Calculated properties

| formula | space group | system | theory | remark | result | experimental value |
|---|---|---|---|---|---|---|
| Ba3Ti2SnO9 | Cmmm | under +2.25% shear between [010] and [100] | r²SCAN | - | average nearest-neighbor distance ⟨dNN⟩ 2.153 Å; shortest O nearest-neighbour distance 1.948 Å; maximum first-shell O–neighbour separation r_max 2.104 Å | - |
| Cd2STe | P3m1 | - | PBE+D3 | - | compression modulus 47 GPa | - |
| ScAlNb2O8 | C222 | - | HSE | - | computed bandgap 3.13 eV | - |
| Y2GaAlN4 | P3m1 | - | r²SCAN | - | ΔHf -1.20 eV/atom | - |
| In3P2As | P3m1 | - | r²SCAN | - | computed lowest direct bandgap 0.611 eV | - |
| Pb2HfSnO6 | P4/m | -0.75% isotropic strain within the (001) plane | SevenNet-0 (machine-learned potential) | - | mean atomic volume 14.0 Å3/atom | - |
| HgNO3 | R3m | - | PBEsol+D3(BJ) | - | computed bandgap 0.00 eV | - |
| zinc-blende gallium nitride | - | - | GGA-PBE | - | computed lowest direct bandgap 1.544 eV | band gap = 3.3 eV (zincblende, 0 K, direct) |
| ErNi9Ge4 | I4/mcm | - | GGA-PBE | - | mean atomic volume 13.1 Å3/atom | - |
| HfZr3C4 | C2/m | (010)-plane biaxial strain: +3%, cell clamped out of plane | RPBE | - | N(E) within ~0.2 eV of EF 0.152 states/eV per atom; strain-induced change in total energy 37.41 meV atom⁻¹; mean in-plane stress (negative in compression) 14.20 GPa | - |
| Ir2PtCuAl4 | Pm | - | GGA-PBE | - | lattice parameter along the a axis 5.379 Å; b lattice parameter 2.897 Å; cell length c 7.740 Å; mass density 10.83 g/cm³; average nearest-neighbor distance ⟨dNN⟩ 2.585 Å; β (conventional cell) 107.4 deg | - |
| TiO2(B) | C2/m | - | GLLB-SC | - | electron effective mass 2.84 m_e | TiO2 (anatase, I41/amd): electron mass = 1 m_e (smallest effective mass, slightly oxygen-deficient) |
| TaNbCN | P3m1 | ε_[0001] = -2.4%, uniaxial | r²SCAN | - | lattice parameter along the a axis 3.011 Å; cell length c 5.594 Å; mass density 11.34 g/cm³; average nearest-neighbor distance ⟨dNN⟩ 2.224 Å; shortest N nearest-neighbour distance 2.235 Å; maximum first-shell N–neighbour separation r_max 2.246 Å | - |
| PdPtOTe | Pmm2 | - | GGA-PBEsol | - | mass density 9.970 g/cm³; average nearest-neighbor distance ⟨dNN⟩ 2.246 Å; lattice parameter along the a axis 3.457 Å; b lattice parameter 3.519 Å; cell length c 6.094 Å; ⟨d⟩ from the O site to its 4 NNs 2.172 Å | - |
| BaFe2S4 | I4/m | ε_[001] = -1%, uniaxial | AM05 | - | strain-induced change in total energy 1.110 meV atom⁻¹; σ (uniaxial, tension positive) -1.818 GPa | - |
| BaSrTi2O6 | P4/mmm | +3% biaxial strain in the (001) plane | GGA-PBE | - | strain-induced change in total energy 20.58 meV atom⁻¹; mean in-plane stress (negative in compression) 8.407 GPa | - |
| Ba2ZrTiO6 | P4/mmm | -2% uniaxial strain along [110] | GGA-PBEsol | - | average strain perpendicular to the loading direction 0.488 % | - |
| europium iron arsenide (EuFe2As2) | I4/mmm | - | GGA-PBEsol | - | net magnetization 1.37 μ_B/atom | EuFe2As2 (Fmmm): saturation moment per atom = 1.4 μB (in a saturating field, along c, 2 K, SQUID magnetometry) |
| HfZr2TiO8 | I-4 | ε_[001] = +2%, uniaxial | GGA-PBEsol | - | hole effective mass (harmonic mean over directions) 1.571 m_e; strain-induced change in total energy 3.413 meV atom⁻¹; σ (uniaxial, tension positive) 5.271 GPa | - |
| fcc iridium | - | - | GGA-PBEsol | - | N(E) within ~0.2 eV of EF 0.892 states/eV per atom; average Fermi velocity 8.093 10⁵ m/s; Hill-averaged shear modulus GH 242.2 GPa; Hill-averaged Young's modulus 601.4 GPa; elastic stiffness c11 646.1 GPa; elastic stiffness c12 258.6 GPa | shear modulus = 209 GPa (fcc), Young's modulus = 528 GPa (fcc), C11 = 609 GPa, C12 = 242 GPa (fcc, 298 K) |
| PtPdGeSi | P21/m | -0.5% isotropic strain within the (100) plane | r²SCAN | - | mean atomic volume 15.6 Å3/atom | - |
| HfSiC2 | R3m | - | GGA-PBE | doubtful | hole effective mass (harmonic mean over directions) 1.163 m_e | - |
| PbCuO2 | P4/mmm | - | GGA-PBEsol | - | compression modulus 124 GPa | - |
| Li7VAs4 | C2/c | under +1.2% shear between [100] and [010] | GGA-PBEsol | - | strain-induced change in total energy 0.213 meV atom⁻¹; shear stress τ 0.323 GPa | - |
| Mg4TeSe3 | P-43m | - | GGA-PBE | - | mean atomic volume 28.7 Å3/atom | - |
| NiFe | Cm | +2% isotropic strain within the (001) plane | MEAM (force field) | - | mean atomic volume 11.7 Å3/atom | unstrained NiFe (P4/mmm): volume = 11.49 Å³/atom (diffraction) |
| Ti2Si4C5 | R-3m | - | optB88-vdW | - | N(E) within ~0.4 eV of EF 0.239 states/eV per atom | - |
| MgZn3O4 | Pmm2 | - | GGA-PBEsol | - | softest optical mode frequency at q = 0 (negative if unstable) 92.07 1/cm | - |
| WNbTe4 | - | two-dimensional structure, biaxially strained in plane by +2% | LDA | - | work function φ 5.10 eV | - |
| CdVO3 | Cmcm | optimized starting from the Cmc2_1 phase | revTPSS | doubtful: it includes the strain energy of another functional's geometry | energy relative to the Cmcm phase -0.020 meV atom⁻¹ | - |
| Mg2Zn3O5 | Imm2 | - | MACE-MPA-0 (machine-learned potential) | - | mean atomic volume 12.3 Å3/atom | - |
| SnGeSe2 | - | sheet, +1.2% biaxial strain in its plane | HSE | doubtful: the k-points may have missed a band edge, or a crossing of bands | computed bandgap 1.71 eV | - |